BeCd3Se2Te2 [Pmm2, #25] was studied in PBEsol (remark: doubtful: two programs disagree under PBEsol), where its atomic volume equals 28 Å3/atom.
Within HSE06, lithium niobite (LiNbO2) [P63/mmc, #194] (-3% uniaxial strain parallel to [1-100]) is found to have an atomic volume of 9 Å3/atom. In the lab, unstrained LiNbO2 (P63/mmc) shows a volume of 9.66 Å³/atom (diffraction).
silicon tetrachloride (SiCl4) [I-43m, #217] was studied in r2SCAN+D3(BJ) (remark: doubtful: two programs disagree under rev-vdW-DF2), where its atomic volume equals 32 Å3/atom.
Rh4PdSi2 [R-3m] was studied in r2SCAN, where its atomic volume equals 14 Å3/atom.
C8H8OSe2 [P-1, #2] (under an applied pressure of 2 GPa) was studied in rVV10 (remark: doubtful: the cell isn't fully relaxed), where its atomic volume equals 10 Å3/atom.
La3Pt3InGaSn [Pm] was studied in r2SCAN, where its atomic volume equals 23 Å3/atom.
Within r2SCAN+D3(BJ), C4H5NO4S [P-1, #2] (+4.5% biaxial strain parallel to (001)) is found to have an atomic volume of 10 Å3/atom. When unstrained C4H5NO4S (P-1) is measured, the volume is 10.29 Å³/atom (150 K, diffraction).
Within PBEsol, MgCdZnPbS4 [I-4, #82] is found to have an atomic volume of 25 Å3/atom.
Within r2SCAN, Zn3S2Se [R3m, #160] is found to have an atomic volume of 21 Å3/atom.
Within rVV10, C12H10Cl2HgN2O4 [P-1, #2] (under an applied pressure of 2 GPa) is found to have an atomic volume of 10 Å3/atom. In the lab, C12H10Cl2HgN2O4 (P-1) at ambient pressure shows a volume of 11.63 Å³/atom (298 K, diffraction).
Within r2SCAN+rVV10, Ge3Si3C4 [R3m, #160] (under an applied pressure of 2 GPa) is found to have an atomic volume of 13 Å3/atom.
Fe3Al2 [Fdd2, #43] (-0.8% biaxial strain parallel to (010)) was studied in PET-OMat-S (machine-learned potential), where its atomic volume equals 12 Å3/atom.
Within SevenNet-0 (machine-learned potential), Ti6Cr5Al [Immm] is found to have an atomic volume of 14 Å3/atom.
Ni5PbSi [P4/mmm] was studied in SevenNet-l3i5 (machine-learned potential), where its atomic volume equals 13 Å3/atom.
Within GFN1-xTB (tight binding), rutile (titanium dioxide) is found to have an atomic volume of 9 Å3/atom. When it is measured, the volume is 10.41 Å³/atom (diffraction).
SrCu2O2 [I41/amd, #141] (+1% biaxial strain parallel to (100)) was studied in rigid-ion Morse (force field), where its atomic volume equals 14 Å3/atom.
La12Zn3Al [P4/mmm, #123] was studied in r2SCAN, where its atomic volume equals 30 Å3/atom.
ruthenium(III) oxide (Ru2O3) [C2/m, #12] was studied in PBEsol, where its atomic volume equals 11 Å3/atom.
Within rev-vdW-DF2, AsS2 [C2/m, #12] is found to have an atomic volume of 23 Å3/atom.
VTa3B4 [Pmm2, #25] was studied in r2SCAN, where its atomic volume equals 11 Å3/atom.
Y2Si2O7 [P21/m] (-0.5% biaxial strain in the (010) plane) was studied in PBEsol, where its atomic volume equals 13 Å3/atom. Experiment gives unstrained Y2Si2O7 (P21/m) a volume of 12.79 Å³/atom (diffraction).
BaSr2Ti3O9 [P4/mmm, #123] (+1% biaxial strain parallel to (100)) was studied in PBEsol, where its atomic volume equals 12 Å3/atom.
Within PBEsol, Cs2AuAs [Cmcm, #63] is found to have an atomic volume of 35 Å3/atom.
Within vdW-DF2, SnMgSe2 [Pmmn, #59] is found to have an atomic volume of 32 Å3/atom.
Fe2IrRh3Pt3 [Cm, #8] (+0.5% biaxial strain parallel to (010)) was studied in SevenNet-l3i5 (machine-learned potential) (remark: not the ground state), where its atomic volume equals 14 Å3/atom.
In4GaP4Bi [R3m, #160] (-2% biaxial strain parallel to (0001)) was studied in PBEsol, where its atomic volume equals 26 Å3/atom.
Within SOGGA11, Ca5Bi2O2 [P4/mmm] (+2.4% biaxial strain in the (001) plane) is found to have an atomic volume of 27 Å3/atom.
Within PBEsol, TiNi5Cu2 [I4/mmm, #139] is found to have an atomic volume of 11 Å3/atom.
Within HSE06, Ca2Mo2NO5 [P4/mmm] is found to have an atomic volume of 12 Å3/atom.
V6CrOsRu4 [Immm, #71] was studied in r2SCAN, where its atomic volume equals 13 Å3/atom.
Ni3S [C2/m] (at 5 GPa) was studied in PET-OMAD-S (machine-learned potential), where its atomic volume equals 11 Å3/atom.
Within MACE-MPA-0+D3(BJ) (machine-learned potential), C18H8N4O2 [C2/m, #12] (under an applied pressure of 2 GPa) is found to have an atomic volume of 9 Å3/atom. When C18H8N4O2 (C2/m) at ambient pressure is measured, the volume is 10.04 Å³/atom (296 K, diffraction).